DFT results

- Re1 S3 Se1 W1 (P3m1): rSCAN calculated band-gap energy 0.00 eV
- Fe1 Ga1 La2 O6 (P4/mmm): HSEsol calculated band-gap energy 0.00 eV
- Al1 Ga3 In1 P5 (R3m), under biaxial strain of +2.25% in the (0001) plane: HSE03 calculated band-gap energy 1.65 eV
- Al1 Hg1 O2 (R-3m), at 2 GPa: PBEsol calculated band-gap energy 0.00 eV
- Ca1 Cu1 P1 (P63/mmc), +3% [0001] uniaxial strain, lateral dimensions fixed: revTPSS calculated band-gap energy 0.00 eV; vs experimental value: Ca1 Cu1 P1 (hexagonal, planar Cu-P sheets, P63/mmc): band gap = 0.9 eV (film, optical transmission and reflection)
- sodium bismuth sulfide (NaBiS2) (R-3m), under biaxial strain of -1.6% in the (0001) plane: PBEsol calculated band-gap energy 1.49 eV; vs experimental value: NaBiS2 (alloy, Fm-3m): band gap = 1.4 eV (nanostructure, optical absorption)
- Al1 Ga1 S6 Sc2 (R3), +2% [0001] uniaxial strain, lateral dimensions fixed: B3LYP calculated band-gap energy 2.94 eV
- monoclinic caesium hydrogen sulfate: HSE06@PBE calculated band-gap energy 7.19 eV